vdW-DF2 gives Ba3Ti2SnO9 (Pmm2) a mean atomic volume of 14.7 Å^3/atom. CHGNet 0.3.0 (machine-learned potential) gives cubic LiRhIn2 (Fm-3m) a mean atomic volume of 17.5 Å^3/atom. GGA-PBE gives orthorhombic MgZnCu (Imma) ([100] axis strained uniaxially by +3.6%) a mean atomic volume of 15.7 Å^3/atom. PET-OMat-S (machine-learned potential) gives rhombohedral Fe3GaBi (R-3m) ((0001) biaxial strain, ε = +0.8%) a mean atomic volume of 15.8 Å^3/atom. SevenNet-l3i5 (machine-learned potential) gives tetragonal MnFe2Ni9 (P4/mmm) a mean atomic volume of 11.1 Å^3/atom. r²SCAN predicts that orthorhombic Ba2SrHfTi2O9 (Cmmm) has a mean atomic volume of 13.1 Å^3/atom. GGA-PBEsol predicts that trigonal Ga3AsSb2 (P3m1) has a mean atomic volume of 26.6 Å^3/atom. PET-OMat-S (machine-learned potential) predicts that orthorhombic LiC (Immm) has a mean atomic volume of 11.7 Å^3/atom. When LiC (Immm) is measured, the volume is 11.99 Å³/atom (diffraction). PET-MAD-S 1.6 (machine-learned potential) predicts that BiCuTeO (P4/nmm) has a mean atomic volume of 19.7 Å^3/atom. GGA-PBEsol predicts that In2PSb (P4/mmm) has a mean atomic volume of 24.1 Å^3/atom. GGA-PBEsol gives monoclinic ZrTa3Si4 (Pm) a mean atomic volume of 15.5 Å^3/atom. r²SCAN predicts that tetragonal Cd4SeTe3 (P4/mmm) has a mean atomic volume of 27.0 Å^3/atom. r2SCAN+rVV10 gives cubic LaTiO3 (Pm-3m) (+2.4% biaxial strain in the (001) plane) a mean atomic volume of 12.5 Å^3/atom. Experimentally, unstrained LaTiO3 (Pm-3m) has a volume of 12.05 Å³/atom (diffraction). SevenNet-0 (machine-learned potential) predicts that VO2(R) ([001] axis strained uniaxially by -1.2%) has a mean atomic volume of 10.4 Å^3/atom. Experiment gives unstrained VO2 (P42/mnm) a volume of 9.77 Å³/atom (diffraction). PET-OMat-S+D3(BJ) (machine-learned potential) predicts that monoclinic TaTi2VO8 (Cm) has a mean atomic volume of 12.6 Å^3/atom. GGA-PBE predicts that cubic Ga4SbAs3 (P-43m) has a mean atomic volume of 25.5 Å^3/atom.